Calculated properties

Crystal & Space group & Case & observed & Functional & Remark & Result \\
\hline
mercury monoxide (HgO) & P3$_{2}$21, no. 154 & +2.4% uniaxial strain along [0001] & - & MACE-MPA-0+D3(BJ) (machine-learned potential) & - & lowest optical phonon at the zone centre (negative if imaginary) 41.05 cm⁻¹ \\
In6PSb3As2 & C2 & - & - & PBE0 & - & energy of mixing from In6PAs5 and In6PSb5 in the C222 structure 9.189 meV/atom \\
Mn$_{4}$RhAu$_{3}$ & I4/mmm, no. 139 & - & - & AM05 & not the ground state & density of states within about 0.2 eV of the Fermi level 0.708 states/eV per atom; spin polarisation near the Fermi level -44.39 %; largest spin moment on one atom 3.712 μB \\
Na2HgGeSSe3 & Cm & - & - & DFT (LDA) & doubtful: the gap is so narrow that the bands may be inverted & electron effective mass 0.13 electron masses \\
cubic cesium hexachlororuthenate(IV) & Fm-3m, #225 & - & - & DFT (PBEsol) & - & computed band gap 0.00 eV \\
CaGeAs$_{2}$ & I$\bar{4}$2d, no. 122 & - & - & OFR2 & - & computed smallest direct gap 0.974 eV \\
MgGeP2 & P-4m2 & - & - & DFT (PBEsol) & without LO-TO splitting & highest zone-center phonon 385 cm⁻¹ \\
NiPtF$_{6}$ & R$\bar{3}$, no. 148 & -1.5% biaxial strain in the (10-10) plane & - & DFT (r2SCAN) & - & largest spin moment on one atom 1.732 μB; energy relative to the unstrained cell 1.680 meV/atom; mean in-plane stress, positive in tension -1.497 GPa \\
tetragonal SrHfO3 & I4/mcm & - & SrHfO3 (monoclinic): formation enthalpy -1783.6 kJ/mol, or -3.6972 eV/atom (298 K) & DFT (r2SCAN) & - & formation energy -3.65 eV per atom \\
ordered ZrTiGe$_{0.5}$Si$_{0.5}$ & P4mm, no. 99 & +2% biaxial strain in the (001) plane, other dimensions held & - & DFT (PBEsol) & - & density of states within about 0.2 eV of the Fermi level 0.899 states/eV per atom; energy relative to the unstrained cell 13.34 meV/atom; mean in-plane stress, positive in tension 5.819 GPa \\
NaAgGa$_{2}$S$_{4}$ & I$\bar{4}$, no. 82 & - & - & MACE-MPA-0+D3(BJ) (machine-learned potential) & - & lowest optical phonon at the zone centre (negative if imaginary) 51.27 cm⁻¹ \\
ordered AlP$_{0.5}$As$_{0.5}$ & R3m, no. 160 & +1.5% biaxial strain in the (0001) plane & - & DFT (PBEsol) & - & energy relative to the unstrained cell 5.059 meV/atom; mean in-plane stress, positive in tension 2.470 GPa \\
Hf4Au4InGa3 & P-43m & at 1 GPa & - & DD-r²SCANH & - & computed band gap 0.83 eV \\
cadmium diarsenide (CdAs$_{2}$) & I4$_{1}$22, no. 98 & - & - & PET-OMAD-S (machine-learned potential) & - & bulk modulus 41 GPa \\
Ca$_{6}$Te$_{2}$S$_{3}$Se & C2, no. 5 & - & - & MS0 & doubtful: it includes the strain energy of another functional's geometry & formation energy -2.07 eV per atom \\
ordered Hf$_{0.25}$Ti$_{0.75}$N & Pmmm, no. 47 & - & - & MACE-MPA-0 (machine-learned potential) & - & formation energy -1.78 eV per atom \\
wurtzite indium monophosphide & P6$_{3}$mc, no. 186 & -2.4% uniaxial strain along [11-20] & - & Vashishta (force field) & - & lowest optical phonon at the zone centre (negative if imaginary) 67.93 cm⁻¹ \\
ordered Mg$_{0.5}$Zn$_{1.5}$Cu & P6/mmm, no. 191 & - & - & DFT (r2SCAN) & - & phonon-limited resistivity at 300 K 9.7 μΩ cm \\
PbTi$_{2}$SnO$_{6}$ & Amm2, no. 38 & +1.2% biaxial strain in the (001) plane & - & mBEEF & - & volume 14.2 Å³ per atom \\
TiCuAl$_{2}$ & P4/mmm, no. 123 & - & - & DFT (LDA) & - & volume 13.9 Å³ per atom \\
D019 Ni$_{3}$In & - & -2.4% uniaxial strain along [1-100], other dimensions held & - & DFT (r2SCAN) & without LO-TO splitting & highest zone-center phonon 280 cm⁻¹ \\
aluminum monophosphide (AlP) & P4$_{2}$/mnm, no. 136 & - & AlP (F-43m): Debye temperature 687 K (300 K) & DFT (PBEsol) & - & elastic Debye temperature 426.3 K \\
SiSSe & C2/m, no. 12 & at 1 GPa & - & HSE06+D3 & - & volume 25.6 Å³ per atom \\
SrSnSeTe & Pmm2, no. 25 & - & - & SevenNet-0 (machine-learned potential) & - & volume 34.7 Å³ per atom \\
W3ZrTi2N6 & P4/mmm & on the lattice of Hf3ZrTi2N6 & - & hybrid DFT (HSE06) & - & density of states within about 0.4 eV of the Fermi level 0.449 states/eV per atom \\
CdI2-type silicon(IV) sulfide & P$\bar{3}$m1, no. 164 & - & SiS2 (I-42d): volume 21.34 Å³/atom (diffraction) & vdW-DF3-opt2 & - & volume 18.1 Å³ per atom \\
Sc$_{2}$Ru$_{4}$BCSi$_{2}$ & Amm2, no. 38 & - & - & hybrid DFT (HSE06) & - & volume 13.1 Å³ per atom \\
TaGeSi & C2/m, no. 12 & - & - & DFT (r2SCAN) & - & electron-phonon coupling constant λ 0.287; electrons' mean free path at 300 K 13.58 nm \\
AlB$_{2}$N$_{3}$ & P6$_{3}$mc, no. 186 & -1% biaxial strain in the (0001) plane & - & DFT (PBEsol) & without LO-TO splitting & highest zone-center phonon 1244 cm⁻¹ \\
CuAg$_{2}$C$_{3}$N$_{3}$Se$_{3}$ & Cm, no. 8 & - & - & SevenNet-0 (machine-learned potential) & - & highest zone-centre vibration of the computed cell 2164 cm⁻¹ \\
ordered Mg$_{0.5}$Zn$_{0.5}$S$_{0.625}$Se$_{0.375}$ & R3m, no. 160 & - & - & DFT (r2SCAN) & without LO-TO splitting & highest zone-center phonon 406 cm⁻¹ \\
SrCaGe2TeS3 & Pm & - & - & DFT (LDA) & doubtful: it includes the strain energy of another functional's geometry & formation energy -1.08 eV per atom \\